Calculated properties

Crystal  Symmetry  Case  experiment  Theory  Remark  Calculated Eg (direct) [eV]
Ba2O6TiZr  Fm-3m, #225  -  -  HSE06 hybrid DFT  -  3.890
Ge2Si  Imm2, #44  -  -  HSE06 hybrid DFT  -  1.696
rhombohedral Al4C3  -  (0001) plane strained biaxially by +3%  -  GW (G0W0@PBEsol)  -  2.726
GeO8Sn3  Cmmm, #65  -  -  HSE06 hybrid DFT  -  2.260
O4SiTi  C2/m, #12  -  -  SCAN  -  3.163
Al2LaO6Y  P4/mmm, #123  under uniaxial strain of -1.6% in the [001] direction  -  PBE0@PBE  -  5.785
Al4As4GaSb  R3m, #160  (0001) plane strained biaxially by -2.4%  -  HSEsol  -  0.939
MgAl2S2Se2  R-3m  -1.6% biaxial strain in the (0001) plane  -  HSE06 hybrid DFT  -  3.584
orthorhombic ZnSiN2  Pna21  +2% biaxial strain in the (010) plane  -  HSE06@PBE  -  4.639
cubic diamond (C)  -  -  smallest direct gap 7.3 eV (ultraviolet reflectance with Kramers-Kronig analysis)  HSE06 hybrid DFT  -  6.971
rock-salt BrRb  Fm-3m, #225  -  band gap 7.7 eV (single crystal)  GW (G0W0@PBE)  -  6.750
In3GaSe4  -  sheet, +1% biaxial strain in its plane  -  HSE06@PBE  -  2.284
sulvanite-type Cu3TaTe4  -  -  -  GGA-PBEsol  -  1.549
Al4CdO7  C2/c, #15  under uniaxial strain of +1.2% in the [100] direction  -  PBE0@PBE  -  5.611
YIn2GaO6  R3  on the lattice of ScIn2GaO6  -  vdW-DF-cx  -  2.414
HfSe2SnTe2  C2, #5  +1.5% uniaxial deformation along [100], cell otherwise fixed  -  HSE06 hybrid DFT  -  1.019
ZnIn2SiO6  I4/m  -  -  PBE0@PBE  -  2.959
HfSe8TiZr2  P-4m2, #115  -  -  GGA-PBEsol  doubtful: the gap is so narrow that the bands may be crossed or inverted  0.073
CdZnS2  P-4m2  -  -  PBE0@PBE  -  3.257
MgO3Zn2  Cmc21, #36  (001) plane strained biaxially by -3%  MgO3Zn2 (alloy, P63mc): band gap 3.99 eV (film, optical transmission)  GGA-PBE  -  1.312
Al4SSe2Te  -  2D form  -  HSE06@PBE  -  2.347
Cd5S5SeZn  P3m1, #156  at 0.5 GPa  -  HSE06@PBE  -  1.560
Ba3O9Sn2Zr  P4/mmm, #123  -  -  rev-vdW-DF2  -  1.722
Cs2F6Sn  Fm-3m, #225  -  -  DFT-LDA  -  6.022